crystal	symmetry	method	result	measured
CaPdGeSi2	I4mm	DFT-PBEsol	net magnetic moment μ 0.00 μB per atom	-
KBa2H2I3	I4mm	hybrid DFT (HSE06)	theoretical electronic band gap 4.07 eV	-
Sb2TeS2	P21/c	r2SCAN+rVV10	volume per atom 28.6 A^3/atom	-
Ba2Sr2Sn3Si	Imm2	DFT-PBEsol	heat of formation -0.64 eV atom⁻¹	-
TlNi2S3	P-3m1	r2SCAN+rVV10	min ω_opt(Γ) 50 cm⁻¹; frequency of the highest optical mode at the Γ point (LO–TO splitting included) 378 cm⁻¹	-
TlPbSCl	P-1	DFT (r2SCAN)	optical dielectric constant 7.28	-
CsCl-type RuSi	-	DFT-PBE	theoretical electronic band gap 0.00 eV	RuSi (P213): band gap 0.26 eV (electrical transport)
LaAcO2Te	Cmmm	DFT (r2SCAN)	electron density-of-states effective mass 0.74 m₀; effective electron mass m_n* in the direction of lowest mass 0.48 m₀; electron effective mass in the heaviest direction 2.52 m₀; energy separation to the next conduction band at the CBM 0.22 eV; hole density-of-states effective mass 2.94 m₀; m_h* along the lightest direction 0.53 m₀	-